Calculated properties

Within r²SCAN+rVV10, WSnS4 [P-6m2] (remark: without LO-TO splitting) is found to have a highest phonon wavenumber at q = 0 (without LO–TO splitting) of 411 cm^-1. V3Cr12Ni8B6 [Fm-3m] was studied in PBE, where its maximum local spin moment equals 0.010 Bohr magnetons. LaYAl2O6 [I-42m] ((001) plane strained biaxially by +1.6%, remaining dimensions unchanged) was studied in MACE-MPA-0 (machine-learned potential), where its energy relative to the unstrained structure equals 6.957 meV per atom and its average of the two in-plane principal stresses (tension taken as positive) equals 6.194 GPa. Within SevenNet-0 (machine-learned potential), ferroelectric orthorhombic hafnium(IV) oxide (under biaxial strain of -1% in the (001) plane) is found to have an energy relative to the unstrained structure of 3.092 meV per atom and an average of the two in-plane principal stresses (tension taken as positive) of -4.462 GPa. In the lab, RbI (Fm-3m) shows a volume of 49.21 Å³/atom (diffraction). Within r2SCAN, rock-salt rubidium iodide [Fm-3m] is found to have a cell volume per atom of 50.7 Å³ per atom. Within PET-MAD-S 1.6 (machine-learned potential), MgCd3Zn2S6 [P3m1] is found to have a lowest q = 0 optical phonon frequency ν_opt (minus sign if imaginary) of 28.39 cm^-1. Cs3ZnCl5 [I4/mcm] (uniaxially strained by +3% along [110]) was studied in HSE06@PBE, where its calculated bandgap equals 5.83 eV. Within SevenNet-0 (machine-learned potential), PbSrGe2O6 [P4/mmm] (at the lattice parameters of BaSrGe2O6) is found to have a compression modulus of 133 GPa. Experiment gives PbHfO3 (Pbam) a volume of 13.97 Å³/atom (diffraction). cubic lead hafnium oxide was studied in WC, where its cell volume per atom equals 13.9 Å³ per atom. tungsten(VI) sulfide [P6/mmm] was studied in GFN1-xTB (tight binding), where its cell volume per atom equals 27.6 Å³ per atom. Al2BN3 [P3m1] was studied in r2SCAN, where its cell volume per atom equals 9.0 Å³ per atom. Within PBE, Ti8CN3 [C222] (P = 4 GPa) is found to have a density of states within about 0.4 eV of the Fermi energy of 0.504 states/eV per atom. titanium(IV) oxide [Pnma] was studied in PBEsol, where its d_max from O to its first coordination shell equals 1.981 Å. Within PBEsol, a sheet of WSeTe (remark: doubtful) is found to have an electron work function of 4.61 eV. Within PBEsol, L12 Zr3Al is found to have a density of states within about 0.2 eV of the Fermi energy of 0.719 states/eV per atom and an average electron speed at the Fermi level of 3.418 10⁵ m/s. Experiment gives CoFeNi (alloy, Fm-3m) a bulk modulus of 177 GPa (from single-crystal sound velocities). Within MACE-MPA-0 (machine-learned potential), CoFeNi [P3m1] is found to have a compression modulus of 163 GPa. ScGaAs2 [P3m1] was studied in PW91, where its cell volume per atom equals 26.4 Å³ per atom. Within PET-OMat-S (machine-learned potential), LiCdBi [F-43m] (on the lattice of LiMgBi) is found to have a speed of sound (longitudinal, polycrystalline) of 3.216 km/s, an aggregate shear-wave velocity V_S of 1.823 km/s and a θ_D from elastic constants of 202.0 K. ordered P2S1.5Se1.5 [Cm] (under biaxial strain of +2.4% in the (001) plane) was studied in r2SCAN, where its density of states within about 0.2 eV of the Fermi energy equals 0.106 states/eV per atom. Within r2SCAN, silver subfluoride (Ag2F) is found to have a density of states within about 0.2 eV of the Fermi energy of 0.113 states/eV per atom. InSbTe3 [C2/m] was studied in PBE+D3(BJ), where its density of states within about 0.4 eV of the Fermi energy equals 0.299 states/eV per atom and its configurational energy (P-1 ordering taken as zero) equals 2.303 meV per atom. GaAlAs2 [Cm] (+1.5% uniaxial strain along [100], other dimensions held) was studied in CHGNet 0.3.0 (machine-learned potential), where its energy relative to the unstrained structure equals 1.117 meV per atom and its uniaxial tensile stress (negative in compression) equals 1.000 GPa. Within PBE, Na2PtC2 [P-3m1] is found to have a cell volume per atom of 18.8 Å³ per atom. marcasite-type ruthenium diarsenide (under biaxial strain of +2% in the (001) plane) was studied in r2SCAN (remark: doubtful), where its hole effective mass m_h* harmonically averaged over directions equals 1.012 m0. Within PBE+U, Ca6RhCr3O12 [R-3] is found to have an enthalpy of formation of -2.73 eV/atom. ordered Si0.5Ge0.5 [Ama2] was studied in MACE-MPA-0 (machine-learned potential), where its cell volume per atom equals 21.7 Å³ per atom. Within r²SCAN0, AgScBi2O7 [I-4m2] (P = 2.5 GPa) (remark: doubtful: the run may have ended in a false, metastable or unconverged electronic or spin state) is found to have a calculated bandgap of 0.00 eV. Within PET-OMAD-S (machine-learned potential), ordered Sc0.5Ga0.5N [P4/mmm] (remark: without LO-TO splitting) is found to have a highest phonon wavenumber at q = 0 (without LO–TO splitting) of 564 cm^-1. dipotassium hexafluoronickelate [Fm-3m] was studied in PW91, where its m_e* equals 2.99 m0. In experiments on unstrained SrSi2 (P4332), the band gap is 0.04 eV (polycrystal, electrical transport). Within PBEsol, β-strontium disilicide ((110) plane strained biaxially by +3%, remaining dimensions unchanged) is found to have a calculated bandgap of 0.00 eV. Ba2TiSnO6 [P4/mmm] was studied in PBEsol, where its length of lattice vector a equals 4.060 Å, its unit cell dimension c equals 8.086 Å, its ρ equals 6.694 g/cm^3, its mean nearest-neighbor separation equals 2.164 Å, its min. O–1NN distance equals 1.950 Å and its d_max from O to its first coordination shell equals 2.093 Å. MnFePd2 [Pmmm] was studied in PBEsol, where its cell volume per atom equals 13.5 Å³ per atom.